Calculated properties

CuAuAgIn2 in #156 | r²SCAN (remark: without LO-TO splitting) | highest Γ-point phonon frequency: 183 1/cm
Ti3Mo2Si2C7 in #160 | r2SCAN+rVV10 (remark: doubtful: it includes the strain energy of another functional's geometry) | ΔE_f: -0.05 eV per atom
SrZnAg in #187 | r²SCAN | mass density: 5.540 g/cm3 | ⟨d_NN⟩: 2.895 Å | lattice constant a: 4.567 Å | c: 4.328 Å | average nearest-neighbor distance at the 3-coordinate Zn site: 2.637 Å
Hf3Cu in #123 | r²SCAN | in-plane ρ_0 × λ (⊥ c): 17.11 10⁻¹⁶ Ω m² | ρ × λ parallel to the c axis: 38.82 10⁻¹⁶ Ω m²
Hf2CCd in R3m | LDA | density of electronic states g(E) within roughly 0.2 eV on either side of the Fermi level: 0.563 states/eV per atom | mean Fermi speed: 3.400 10⁵ m/s
Cd3Zn4Se7 in #160 | Stillinger-Weber (force field) (remark: without LO-TO splitting) | highest Γ-point phonon frequency: 323 1/cm
NaH2N in #113 | PET-OMat-S+D3(BJ) (machine-learned potential) (remark: without LO-TO splitting) | highest Γ-point phonon frequency: 3303 1/cm [lab value: NaH2N (Fddd): highest zone-centre phonon 3261 cm⁻¹ (powder, 295 K, Raman spectroscopy)]
Mg3ZnO4 in P-43m, at 4 GPa | PET-OMAD-S (machine-learned potential) | average lattice thermal conductivity at 300 K: 37.91 W/m-K | mean phonon thermal conductivity κ_ph at 300 K, excluding phonon-isotope scattering: 40.98 W/m-K
MgGeO3 (magnesium metagermanate) in #155 | r²SCAN | volume: 9.6 Å^3/atom [lab value: MgGeO3 (C2/c): volume 10.88 Å³/atom (293 K, diffraction)]
CsAcTe2 in #194 | PBEsol | m_e*: 0.48 m_0
Si3Ge in #12 | HISS | calculated bandgap energy: 1.06 eV
Ru2NiAl3 in P-3m1, +4.5% biaxial strain in the (0001) plane | HSE06 | lowest ω_opt(Γ) (< 0 if imaginary): 167.8 1/cm